With PET-MAD-S 1.6 (machine-learned potential), we obtain for InNaS$_2$ (R3m) (remark: without LO-TO splitting) a highest-frequency Γ mode without LO–TO splitting of 293 cm^-1. In experiments on InNaS2 (rhombohedral layered, R-3m), the highest zone-centre phonon is 293 cm⁻¹ (film, 300 K, Raman).

Calculations on AlPO$_4$ (P2$_1$) (+1.2% (001) biaxial strain) with DFT-HSE06 (remark: without LO-TO splitting) yield a highest-frequency Γ mode without LO–TO splitting of 1280 cm^-1.